Computed values

LiNb₁₃O₃₃ in C2/m, no. 12; r2SCANh; V/N 14 A^3/atom
ScMgSbTe in P6₃mc, no. 186; r2SCAN+rVV10; V/N 26 A^3/atom
Zn5TeSe4 in I-4m2; r2SCAN+rVV10; V/N 24 A^3/atom
antiperovskite Mn₃PdN in Pm-3m, no. 221; DFT-r2SCAN; V/N 13 A^3/atom; vs experiment: volume 12.60 Å³/atom (diffraction)